Calculated properties

Calculations on B4N3P (space group R-3m, #166) (+1.5% shear strain between [1-100] and [11-20]) with HSE06@PBE yield a computed bandgap energy of 3.60 eV.
With EAM (force field), we obtain for PtCoTi2Zr2 (space group C2/m, #12) a bulk modulus B0 of 140 GPa.
With LDA, we obtain for WMoP2Cl2 (space group P-6m2) (at 3 GPa) a computed bandgap energy of 0.00 eV.
Calculations on In5P2As3 (space group R3m) with SevenNet-0 (machine-learned potential) (remark: without LO-TO splitting) yield a highest Γ-point phonon frequency of 301 cm⁻¹.
Calculations on Mg2PBr (space group R3m) (on the lattice of Mg2PI) with PBE+D3(BJ) yield an elastic stiffness c33 of 3.10 GPa, an elastic stiffness c44 of 4.71 GPa, a ν_VRH of 0.239, a polycrystalline P-wave velocity of 3.100 km/s, a transverse wave speed cT in a polycrystalline solid of 1.816 km/s and a Debye temperature (elastic) of 195.0 K.
With PET-OMat-S (machine-learned potential), we obtain for NbTaK2O6 (space group R3m, #160) (+2.25% biaxial strain in the (0001) plane) a total energy per atom referenced to zero strain of 10.56 meV atom⁻¹ and a mean in-plane normal stress in the tension-positive convention of 5.311 GPa.
With GFN1-xTB (tight binding), we obtain for Cu4ICl3 (space group P-43m, #215) (-2% biaxial strain in the (111) plane) a softest optical mode frequency at q = 0 (negative if unstable) of 58.56 cm⁻¹.
With HSE06, we obtain for Mo2SSe2Te (space group P3m1, #156) (+4.5% shear strain between [11-20] and [0001]) a computed bandgap energy of 0.80 eV.
With LDA, we obtain for In7GaTe4Se4 (space group Pm) (-2% uniaxial strain along [100]) (remark: doubtful: the gap is so narrow that the bands may be crossed or inverted) a computed Eg (direct) of 0.112 eV.
With LDA, we obtain for TiHfMg2O6 (space group Fm-3m, #225) (remark: doubtful) a hole effective mass (harmonic mean over directions) of 1.475 m_e.
As measured, unstrained Pd3La (Pm-3m) has a volume of 18.85 Å³/atom (diffraction). With PBEsol, we obtain for L12 Pd3La (space group Pm-3m, #221) (-3% biaxial strain in the (001) plane) a volume per atom of 17.3 Å^3/atom.
With LDA, we obtain for HfNbSn2Se8 (space group Cm) a volume per atom of 23.9 Å^3/atom.
With GW (G0W0@PBE), we obtain for AlGa2Sb3 (space group P3m1, #156) a computed Eg (direct) of 0.866 eV.
Calculations on CuAu-ordered AlGaN2 with PET-OMat-S (machine-learned potential) yield a transverse wave speed cT in a polycrystalline solid of 4.991 km/s and a Debye temperature (elastic) of 736.3 K.
In the lab, MgO (rocksalt, Fm-3m) at ambient pressure shows a highest zone-centre phonon of 396 cm⁻¹ (single crystal, 300 K, infrared spectroscopic ellipsometry). Calculations on MgO (space group Fm-3m) (at 5 GPa) with PBEsol (remark: without LO-TO splitting) yield a highest Γ-point phonon frequency of 421 cm⁻¹.
Calculations on ScGaO3 (space group R32, #155) with MACE-MPA-0 (machine-learned potential) yield a volume per atom of 11.0 Å^3/atom.
Calculations on SnHgS2 (space group R-3m) with LDA yield an E_f of -0.42 eV atom⁻¹.
In the lab, Al2SiO5 (Pnma) shows a formation enthalpy of -619.8 kcal/mol (sillimanite, 298 K). With PBE+D4, we obtain for sillimanite (Al2SiO5) an E_f of -2.95 eV atom⁻¹.
When unstrained NaOH (P21/m) is measured, the volume is 10.98 Å³/atom (diffraction). With PBEsol, we obtain for monoclinic sodium hydroxide (+0.75% biaxial strain in the (010) plane) a volume per atom of 10.5 Å^3/atom.
With HSE06@PBE, we obtain for GaBS2 (space group P-6m2, #187) a computed Eg (direct) of 3.460 eV.
Experiment gives unstrained SnO2 (rutile, P42/mnm) a band gap of 3.8 eV (powder, UV-vis-NIR diffuse reflectance). Calculations on rutile SnO2 (space group P42/mnm) (+3.6% biaxial strain in the (001) plane) with GW (G0W0@PBE) yield a computed Eg (direct) of 2.057 eV.
With PBE, we obtain for CrAgRb2F6 (space group Fm-3m, #225) (-1% uniaxial strain along [110]) a magnetization M of 0.30 μB per atom.
With PBEsol, we obtain for Ni (space group Fm-3m) (spins alternating (001) planes) (remark: doubtful) a N(E) within ~0.4 eV of EF of 2.127 states/eV per atom.
With PBE, we obtain for Cu2MgS2Se (space group P3m1, #156) (at 2 GPa) an electronic DOS g(EF) of 0.746 states/eV per atom.